[PET-OMAD-S (machine-learned potential)] Ti3NbCoAl5 (P4mm): atomic volume = 15 Å^3/atom
[r²SCAN] Ag₂GeS₃ (Cmc2₁, No. 36): atomic volume = 22 Å^3/atom [lab value: volume 22.06 Å³/atom (diffraction)]
[GGA-PBEsol] Sc2O3 (C2/m): atomic volume = 12 Å^3/atom [lab value: Sc2O3 (Ia-3): volume 11.80 Å³/atom (diffraction)]
[r²SCAN] Zr₆Mo (R-3, No. 148): atomic volume = 22 Å^3/atom